Simulation summary

RbO4Cl in F-43m / DFT-r2SCAN / volume 18 Å³/atom; vs experiment: volume 18.65 Å³/atom (diffraction)
PbZn₄S₅ in I4̄m2, no. 119 / DFT-PBE / density 4.591 g/cm³ / mean distance to the nearest neighbour 2.417 Å / lattice constant a 3.942 Å / lattice constant c 29.29 Å / mean distance from the Pb site to its 4 nearest neighbours 2.835 Å
ZrCo₆Ge₃Si₃ in P6̄m2, no. 187 / DFT (LDA) / density of states within about 0.4 eV of the Fermi level 0.699 states/eV per atom
D03 Fe₃Ga in Fm3̄m, no. 225 / DFT-PBEsol (remark: without LO-TO splitting) / highest zone-center phonon frequency 286 cm-1
HfTi₃VN₅ in R3m, no. 160 / DFT-PBE / density 7.466 g/cm³ / mean distance to the nearest neighbour 2.132 Å / lattice constant a 3.040 Å / lattice constant c 36.94 Å / mean distance from the V site to its 6 nearest neighbours 2.103 Å
ordered Cd₀.₅Mg₀.₅S in R3m, no. 160, +0.5% biaxial strain in the (0001) plane / DFT-PBE / strain normal to the (0001) plane -0.398 %
Ba4CoFe8O17 in C2 / DFT-r2SCAN / largest spin moment on one atom 4.100 μB
zinc blende gallium nitride in F4̄3m, no. 216, +2.4% uniaxial strain along [001], other dimensions held / GW (G0W0@PBE) / calculated band gap 2.2 eV; vs experiment: unstrained GaN (cubic, F-43m): band gap 3.3 eV
Ga2AlAs3 in Imm2, -0.75% biaxial strain in the (001) plane / DFT-r2SCAN / energy relative to the unstrained cell 0.998 meV/atom / mean in-plane stress, positive in tension -0.946 GPa
Na₂In₂GeS₆ in Cc, no. 9 / DFT-PBE / mean electron effective mass 0.30 m_e
ordered Sn₀.₅Si₀.₅O₂ in C2, no. 5, +2.4% biaxial strain in the (010) plane / PBE+D3(BJ) / volume 17 Å³/atom
rhodium aluminide (RhAl) in Pm3̄m, no. 221, on the lattice of NiAl / rSCAN / density of states within about 0.2 eV of the Fermi level 0.188 states/eV per atom / mean Fermi velocity 7.209 10⁵ m/s